DFT results

Calculations on Zn2SiO4 [Fddd] with HSE06 yield a calculated least direct gap of 4.59 eV. In experiments on Zn2SiO4 (willemite, R-3), the band gap is 5.4 eV.
Calculations on the bismuth nickel scandium oxide BiNi2ScO6 [R3] (pH: 13) with a Pourbaix diagram (r2SCAN+U, with tabulated energies of ions and oxides) yield a driving force to decompose in water at pH 13 and 1.23 V of 0.04 eV per atom, a share of its atoms other than O and H that dissolve or leave as gas at pH 13 and 1.23 V of 0.00 % and a volume of the solids with oxygen that it turns into at pH 13 and 1.23 V, over its own of 1.2.
Calculations on La20Mn8AgC12Sb7 [Fm-3m] with r²SCAN yield a bulk modulus of 66 GPa.
Calculations on MoGeSiP6 [P1] with r2SCAN+rVV10 yield a formation energy of -0.19 eV per atom.
Calculations on the palladium thallium germanide Pd5TlGe [P4/mmm] with derived from r2SCAN and from the RPA on formation and cohesion (on r2SCAN's orbitals) yield a disagreement between the RPA's formation energy and the functional's of 0.02 eV per atom.
Calculations on Cs2Fe2HfO3(PO4)2 [R3] with HSE06 yield a volume of 17.3 Å³ per atom.
With r²SCAN, we obtain for Mg2Nb3W5 [P4/nmm] a magnetic moment of 0.00 μB per atom.
Calculations on MgFeHfVO6 [R3] (start: HSE06) with spin-polarised G₀W₀@HSE06 yield a margin from the conduction edge up to the lowest empty d level by G0W0 from HSE06 of 0.00 eV.
With r2SCAN+U, we obtain for the cesium nickel cobalt oxide Cs2NiCoO4 [C2] a calculated least direct gap of 0.97 eV and a calculated band gap with spin-orbit coupling of 0.96 eV.
Calculations on Pt2IrO6 [P-31m] with r2SCAN+rVV10 yield a largest atomic moment of 0.41 μB, a magnetisation of 0.00 T and a lead of parallel spins over the best other order of -6 meV per magnetic atom.
Calculations on the potassium copper telluride KCuTe3 [P21/m] with r2SCAN+rVV10 yield a magnetic moment of 0.00 μB per atom.
Calculations on Li7MgMn6S7Br7 [P3] with r2SCAN+U+rVV10 yield a shear modulus of 12 GPa and a Young's modulus of 32 GPa.
With r²SCAN, we obtain for Hf3Mn2GaN [Fd-3m] a magnetic moment of 0.00 μB per atom.
Calculations on the platinum gallium silicide PtGaSi [P4/nmm] with r²SCAN yield a density of 9.75 g/cm³, a cohesive energy of 4.97 eV/atom and a states at Fermi level of 0.326 per eV per atom.
Calculations on MnGaB [C2/m] with r²SCAN yield a magnetic moment of 0.41 μB per atom.
With r²SCAN, we obtain for NaSbO(O2) [C2/m] a density of 3.99 g/cm³, an energy above competing phases of 703 meV/atom and a cohesive energy of 3.51 eV/atom. Measurements on NaSbO(O2) (R-3) find a density of 4.8 g/cm³ (powder, commercial grade, about 95% pure).